Simulation summary

Task: estimate the DFT (PBEsol) result for TbH₂ (terbium dihydride) (#225) (-2.25% biaxial strain in the (111) plane, other dimensions held) (remark: not the ground state).
Answer: average v_F 0.579 10⁵ m/s, DOS spin polarization near E_F -93.00 %, maximum atom-resolved spin moment 5.792 Bohr magnetons, total energy per atom referenced to zero strain 6.902 meV per atom and average in-plane normal stress (+ tensile, − compressive) -4.542 GPa
When unstrained TbH2 (Fm-3m) is measured, the ordered moment is 7.9 μB (for Tb, 4 K, powder neutron diffraction).

Task: estimate the PET-OMat-S+D3(BJ) (machine-learned potential) result for SnZrS₄ (#156).
Answer: mean atomic volume 22.4 Å³/atom